1. ordered WS0.25Se1.75 (P3m1), biaxially strained by -2.4% in the (0001) plane: PBE+D3(BJ) lattice parameter a 3.186 Å, unit-cell edge length c 25.66 Å, ρ_calc 9.724 g/cm^3, ⟨d_NN⟩ 2.502 Å, d_min(Se–first shell) 2.520 Å, longest Se–neighbour distance in the first coordination sphere 2.527 Å
2. Ti3Pd3GeSi2 (P-62m): AM05 mean density of states in a window of roughly ±0.2 eV centred on E_F 0.539 states/eV per atom
3. RuCoPdSi6 (I4mm): DFT (PBE) mean density of states in a window of roughly ±0.2 eV centred on E_F 0.412 states/eV per atom
4. ThB2C (R-3m): MACE-MPA-0 (machine-learned potential) mean atomic volume 12.5 Å3/atom
5. Li8Eu2Nd5Ge10 (Cmmm): PBE+U lattice parameter a 6.995 Å, b-axis lattice constant 33.82 Å, unit-cell edge length c 4.459 Å
6. In2Sb2SeS2Te3, sheet, on the lattice of Bi2Sb2SeS2Te3: DFT (PBE) calculated band-gap energy 0.00 eV
7. NiZrTa2O8 (P2): r2SCAN meta-GGA calculated lowest unoccupied minus highest occupied band energy on the Brillouin-zone sampling grid (can exceed the band gap, 0 if smaller than 0.1 eV) 2.69 eV
8. WS3 (P-42_1m): rVV10 calculated band-gap energy 0.59 eV
9. ZrReSe3Te (P3m1), at 6 GPa: r2SCAN+D3(BJ) lattice parameter a 3.486 Å, unit-cell edge length c 12.32 Å, ρ_calc 8.220 g/cm^3, ⟨d_NN⟩ 2.604 Å, ⟨d_NN⟩ (Zr site, 6-fold coordination) 2.732 Å
10. VSn4S9Se (P3m1): PBE+D3(BJ) mean density of states in a window of roughly ±0.4 eV centred on E_F 0.188 states/eV per atom, electron spin polarization in an energy window around E_F 77.18 %, largest on-site spin moment 1.230 μB
11. cubic BaSnO3, biaxially strained by -1.5% in the (111) plane: rigid-ion Morse (force field) mean atomic volume 13.8 Å3/atom; vs experiment: unstrained BaSnO3 (Pm-3m): volume = 13.87 Å³/atom (diffraction)
12. TiV4Mo (F-43m), +1.6% uniaxial strain parallel to [001]: CHGNet 0.3.0 (machine-learned potential) mean atomic volume 14.4 Å3/atom
13. CdSiO3 (C2/c), P = 2 GPa: DFT (PBE) mean atomic volume 12.6 Å3/atom; vs experiment: CdSiO3 (P21/c) at ambient pressure: volume = 12.62 Å³/atom (293 K, diffraction)
14. cubic CdTe (F-43m), biaxially strained by +1% in the (111) plane: DFT (PBEsol) calculated band-gap energy 0.58 eV; vs experiment: unstrained CdTe (F-43m): band gap = 1.44 eV (298 K)
15. NbWS2Se2 (P-6m2): r2SCAN meta-GGA (remark: doubtful: it includes the strain energy of another functional's geometry) formation energy per atom -0.89 eV/atom
16. cubic PbTiO3 (Pm-3m): DFT (PBEsol) B_0 192 GPa; vs experiment: PbTiO3 (tetragonal perovskite, P4mm): bulk modulus = 85.7 GPa (X-ray diffraction)
17. FePt2Ni3 (P4/mmm), biaxially strained by -2% in the (001) plane: DFT (PBEsol) mean atomic volume 12.1 Å3/atom
18. WC-type HfN: DFT (PBEsol) mean atomic volume 11.8 Å3/atom; vs experiment: HfN (Fm-3m): volume = 11.53 Å³/atom (diffraction)
19. cubic perovskite PbSnO3: DFT (PBE) formation energy per atom -1.35 eV/atom
20. PdNiSi2 (P2_1/m), biaxially strained by +3% in the (001) plane: PET-OMat-S (machine-learned potential) mean atomic volume 14.0 Å3/atom
21. ordered Sn0.5Si0.5O2 (P2_1/c): HSE06@PBE calculated minimum direct energy gap 3.983 eV
22. Li2BiNbO6 (R-3): DFT (PBE) lowest zone-center optical phonon frequency (negative if imaginary) 116.2 cm-1
23. ordered Ta0.625Nb0.375C (R3m), +1.5% uniaxial strain parallel to [0001]: DFT (PBE) average strain perpendicular to the loading direction -0.387 %
24. 3C-BaRuO3: revPBE (remark: doubtful) mean density of states in a window of roughly ±0.2 eV centred on E_F 0.529 states/eV per atom, largest on-site spin moment 1.077 μB
25. RuIr4Co3 (P2), [001], [010] shear strain component = +6.75%: LAK (remark: doubtful) strain energy 25.47 meV/atom, shear stress τ 9.668 GPa
26. alpha-TiO, biaxially strained by -1% in the (001) plane: DFT (PBE) mean atomic volume 10.7 Å3/atom; vs experiment: unstrained TiO (C2/m): volume = 10.80 Å³/atom (diffraction)
27. Sn5Zn3S7Se (P3m1), on the lattice of Cd5Zn3S7Se: DFT (PBE) ⟨d_NN⟩ 2.489 Å, ⟨d_NN⟩ (Sn site, 4-fold coordination) 2.655 Å
28. Ru2AsTe (Pmm2): r2SCAN meta-GGA formation energy per atom 0.08 eV/atom
29. Ta2VC3 (Immm): DFT (PBE) mean atomic volume 10.6 Å3/atom
30. beta-Li3Sb: WC+SOC calculated minimum direct energy gap 2.067 eV; vs experiment: Li3Sb (Fm-3m): smallest direct gap = 3.1 eV (film, optical)
31. GaBP2 (R3m): PBE+D3 formation energy per atom -0.20 eV/atom
32. ordered Ge0.75Si0.25 (P3m1), biaxially strained by -2.25% in the (0001) plane: PET-OMat-S (machine-learned potential) mean atomic volume 22.1 Å3/atom